Simulation summary

| compound | space group | system | theory | remark | result | experiment |
|---|---|---|---|---|---|---|
| cubic CuMgPdSc | F-43m | - | LDA | - | cell volume per atom 15.5 Å^3/atom | - |
| orthorhombic BFTe | Amm2 | - | HSE06+D3 | - | cell volume per atom 25.7 Å^3/atom | - |
| monoclinic BGaP2 | Cm | - | PBEsol | - | total (electronic + ionic) dielectric constant 11.8 | - |
| rhombohedral ordered In0.8Al0.2N | R3m | - | PBEsol | - | E_f -0.21 eV per atom | - |
| tetragonal Cl4Cs2RbTl | I4/mmm | - | r²SCAN+D3(BJ)-ATM | - | effective mass of electrons 0.74 m_e | - |
| tetragonal indium antimonide | I4/m | - | PBEsol | - | cell volume per atom 27.1 Å^3/atom | InSb (F-43m): volume = 33.85 Å³/atom (diffraction) |
| tetragonal BiIr2SbTi2 | P-4m2 | - | SCAN+rVV10 | doubtful | effective mass of electrons 0.71 m_e | - |
| cubic AcClS | F-43m | - | PBEsol | - | total (electronic + ionic) dielectric constant 12.2 | - |
| Sr3ZnO | Pm-3m | - | PBEsol | - | bulk modulus K 38 GPa | - |
| triclinic ordered MgAs0.5P3.5 | P1 | +2% biaxial strain in the (001) plane | PBEsol | without LO-TO splitting | highest phonon wavenumber at q = 0 (without LO–TO splitting) 463 cm⁻¹ | - |
| BaHfBi2 | R-3m | -1% biaxial strain in the (0001) plane | PET-OMat-S (machine-learned potential) | - | lowest zone-centre optic mode frequency (negative when imaginary) 70.27 cm⁻¹ | - |
| BeZn3Te4 | P-43m | +0.75% biaxial strain in the (111) plane | PBEsol+D3(BJ) | - | lowest zone-centre optic mode frequency (negative when imaginary) 53.18 cm⁻¹; relative permittivity εr (electronic contribution, averaged over directions) 8.602; n∞ (orientational average) 2.933; signed birefringence (nε − nω) -0.016 | - |
| trigonal As4CaCd5 | P-3m1 | - | LDA | - | E_f -0.29 eV per atom | - |
| tetragonal Br2Cl4Rb2Ti | I4/mmm | - | PBEsol | - | computed bandgap energy 1.72 eV | - |
| tetragonal CuNiRuTi3 | P4mm | - | AM05 | - | average DOS within approximately ±0.4 eV of the Fermi level 1.072 states/eV per atom | - |
| monoclinic BiK2Te4Y | P2/m | - | PBEsol | - | total (electronic + ionic) dielectric constant 18.7 | - |